compound & symmetry & system & theory & remark & result & observed \\
\hline
TaScBa2O6 & No. 25 & -3% equibiaxial strain in (010) & B3LYP & - & calculated smallest direct gap 2.857 eV & unstrained TaScBa2O6 (Fm-3m): band gap 4.66 eV (powder, diffuse reflectance) \\
half-Heusler BiCuMg & No. 216 & - & SevenNet-0 (machine-learned potential) & - & shear modulus (Hill average) 16.14 GPa; Young's modulus (Hill average) 44.34 GPa; elastic constant C11 77.07 GPa; elastic constant C12 48.83 GPa; elastic constant C44 17.66 GPa; Poisson's ratio (Hill average) 0.373 & - \\
ReMoS2Se2 & No. 187 & under biaxial strain of +3.6% in the (0001) plane, other dimensions fixed & r²SCAN & - & density of states within about 0.2 eV of the Fermi level 0.617 states/eV per atom & - \\
Na2S & No. 225 & - & PET-OMat-S (machine-learned potential) & - & volume 23.6 Å³/atom & volume 23.39 Å³/atom (diffraction) \\
ordered InCl0.5Br0.5 & No. 166 & - & WC & doubtful & hole mass (harmonic mean over directions) 0.242 m_e & - \\
WCu2S2Se2 & - & 2D form, +0.8% equibiaxial in-plane strain & PW91 & - & calculated smallest direct gap 1.810 eV & - \\
SnAuMgLi & No. 216 & - & MACE-MPA-0 (machine-learned potential) & without LO-TO splitting & highest zone-center phonon 278 cm-1 & - \\
ordered Cd0.75Zn0.25S0.5Se0.5 & No. 6 & -2.4% equibiaxial strain in (001) & GGA-PBEsol & - & lattice constant a 6.984 Å; lattice constant b 4.029 Å; lattice constant c 7.296 Å; density 5.337 g/cm³; mean distance to the nearest neighbour 2.435 Å; shortest distance from S to its first shell of neighbours 2.312 Å & - \\
GeC & No. 166 & in the SiC lattice & PET-OMat-S (machine-learned potential) & without LO-TO splitting & highest zone-center phonon 1038 cm-1 & - \\
Mo3ZrS8 & No. 25 & - & rev-vdW-DF2 & doubtful: the average over energy may be far from the value at the Fermi level itself, and can even change the other way & density of states within about 0.4 eV of the Fermi level 0.305 states/eV per atom & - \\
MnRb6O4 & No. 186 & - & GGA-PBEsol & not the ground state & calculated band gap 0.00 eV & - \\
Sc2YN3 & No. 164 & - & GGA-PBE & doubtful & elastic constant C44 131.1 GPa; Poisson's ratio (Hill average) 0.202; longitudinal speed of sound in a polycrystal 8.604 km/s; transverse speed of sound in a polycrystal 5.258 km/s; elastic Debye temperature 743.2 K & - \\
CrRb2F6 & No. 225 & under biaxial strain of +3% in the (001) plane, other dimensions fixed & GGA-PBEsol & - & magnetic moment 0.22 μB/atom & - \\
PdCoRu2Si8 & No. 166 & - & DFT-LDA & - & density of states within about 0.4 eV of the Fermi level 0.406 states/eV per atom & - \\
PtRu3 & No. 44 & +1.5% equibiaxial strain in (001) & SCAN & - & density of states within about 0.2 eV of the Fermi level 1.078 states/eV per atom; mean Fermi velocity 3.966 10⁵ m/s & - \\
ZnAu2SiS4 & No. 121 & - & WC & - & volume 20.4 Å³/atom & - \\
InCu7O4 & C2/m & - & SevenNet-l3i5 (machine-learned potential) & doubtful: it relaxed to a cell whose proportions differ from the given one's by over 8% & volume 13.7 Å³/atom & - \\
Ti4GaC2Bi & No. 187 & - & PET-OMat-S (machine-learned potential) & - & volume 15.0 Å³/atom & - \\
Cs3BrI2 & No. 139 & - & SevenNet-l3i5 (machine-learned potential) & - & bulk modulus 8 GPa & - \\
FePt3 & No. 12 & - & GGA-PBEsol & - & volume 14.3 Å³/atom & FePt3 (Pm-3m): volume 14.42 Å³/atom (diffraction) \\
ZrTiWSi6 & P2 & - & r²SCAN & - & lattice constant a 4.777 Å; lattice constant b 6.585 Å; lattice constant c 4.779 Å; density 6.229 g/cm³; mean distance to the nearest neighbour 2.552 Å; β of the conventional cell 119.4 ° & - \\
Ta3Co3Ge2Si & P-6 & - & MACE-MPA-0 (machine-learned potential) & - & formation energy -0.44 eV/atom & - \\
TaGaBa2O6 & No. 123 & under biaxial strain of +2.4% in the (100) plane, other dimensions fixed & MACE-MPA-0 (machine-learned potential) & - & energy relative to the unstrained cell 14.71 meV/atom; mean in-plane stress, positive in tension 6.645 GPa & - \\
PtSe2 & - & 2D form & GGA-PBE & - & electron affinity 4.36 eV & - \\